First-principles data

InGaSe2, neutral In-on-Ga antisite in a sheet, 48-atom cell, from the pure elements by DFT (LDA) (remark: doubtful: it includes the strain energy of another functional's geometry) -> formation energy 0.05 eV
WMoN2 in P3m1, (11-20) surface, 7.0 Å film by DFT (LDA) -> electronic density of states near the Fermi level (within about 0.2 eV) 0.566 states/eV per atom
SiGeO4 in C2221 by HSE06+D3(BJ) (remark: doubtful: it includes the strain energy of another functional's geometry) -> SiO₂–GeO₂ mixing energy (P41212 endmembers as reference) 8.359 meV atom⁻¹
Ta2O5 in Cmmm, (010) surface, 19.7 Å film by DFT-PBEsol (remark: doubtful: it includes the strain energy of another functional's geometry) -> surface energy σ 0.78 J/m2
tetragonal titanium tungsten tantalum carbide TiWTaC₃ in I4mm, vanadium atom occupying a tantalum lattice site, 1 in 5 by PBE+rVV10L -> electronic density of states near the Fermi level (within about 0.4 eV) 0.350 states/eV per atom
(11-20)-oriented rhombohedral cesium lutetium sulfide CsLuS₂ surface in R-3m, 7.9 Å film by HSE06@PBE -> ionization potential 4.92 eV
(010)-oriented orthorhombic magnesium zinc oxide MgZn₂O₃ surface in Imm2, 14.5 Å film by HSE06@PBE -> calculated band gap 3.35 eV [expt.: MgZn2O3 (alloy, P63mc): band gap = 3.99 eV (film, optical transmission)]
hexagonal ZnTe (zinc telluride) in P6₃mc, neutral tellurium vacancy (site 2 of 2), 32-atom cell by DFT-PBEsol -> mean radial displacement of the defect's first coordination shell (positive outward) -0.087 Å, maximum change in position of a host atom 1.202 Å
triclinic MnSb₂F₁₂ in P-1 by r2SCAN+rVV10 -> effective mass of electrons 0.71 mₑ
triclinic Rh₂SbSe₈ in P-1 by DFT-PBEsol -> average distance from Sb to its 6 nearest neighbors 2.857 Å
tetragonal ordered HgS₀.₅Se₀.₅ in P-4m2, neutral mercury-on-sulfur antisite, 32-atom cell by SCAN (remark: doubtful) -> net spin magnetic moment per cell 0.250 μ_B, largest on-site spin moment 0.015 μ_B
tetragonal Ge₂SiN₄ in I-42d, neutral nitrogen vacancy, 28-atom cell by DFT-PBEsol -> mean radial displacement of the defect's first coordination shell (positive outward) -0.080 Å, maximum change in position of a host atom 0.135 Å